Simulation summary

As measured, unstrained O2Si (P41212) has a volume of 14.36 Å³/atom (301 K, diffraction). alpha-cristobalite O2Si (-1% biaxial strain in the (110) plane) was studied in PET-MAD-S 1.6 (machine-learned potential), where its atomic volume equals 14.1 Å^3/atom.
BaCuBSe3 in C2/m (at 6 GPa) was studied in HSE06, where its atomic volume equals 21.6 Å^3/atom.
In experiments on TaPd3 (I4/mmm), the volume is 15.01 Å³/atom (diffraction). TaPd3 intermetallic in R-3m, rhombohedral was studied in PBEsol, where its atomic volume equals 15.0 Å^3/atom.
the indium gallium aluminum antimonide InGa4AlSb6 in P3m1, trigonal was studied in r²SCAN, where its atomic volume equals 30.0 Å^3/atom.
Sc3Au2Pt intermetallic in P4/mmm, tetragonal was studied in LDA, where its atomic volume equals 17.9 Å^3/atom.
Within HISS+SOC, the mercury aluminum lead bromide HgAl2PbBr4 in C2/m, monoclinic is found to have an atomic volume of 34.1 Å^3/atom.
Within r²SCAN, Lu2AlInO6 in P21/c is found to have an atomic volume of 11.2 Å^3/atom.
Within Tersoff (force field), GeSi3 in P-6m2, hexagonal (-2% biaxial strain in the (0001) plane) is found to have an atomic volume of 20.0 Å^3/atom.